| formula | space group | case | lab value | functional | remark | result |
|---|---|---|---|---|---|---|
| monoclinic FeCo2NiB4 | #6 | uniaxial [010] strain of +1% | - | PBE | doubtful | near-Fermi-level density of states (DOS, window half-width ≈ 0.2 eV) 0.206 states/eV per atom |
| triclinic CdSnSiGeO7 | #1 | uniaxial [010] strain of +2.4% | - | HSE06@PBE | - | calculated energy gap 4.07 eV |
| hexagonal MoSi2 | #180 | with the lattice vectors of CrSi2 | - | PBE | doubtful | near-Fermi-level density of states (DOS, window half-width ≈ 0.2 eV) 0.023 states/eV per atom |
| 19H-SiC | - | (0001) biaxial strain, ε = +3% | unstrained SiC (P3m1): volume = 10.34 Å³/atom (diffraction) | PET-MAD-S 1.6+D3(BJ) (machine-learned potential) | - | mean atomic volume 10.8 A^3/atom |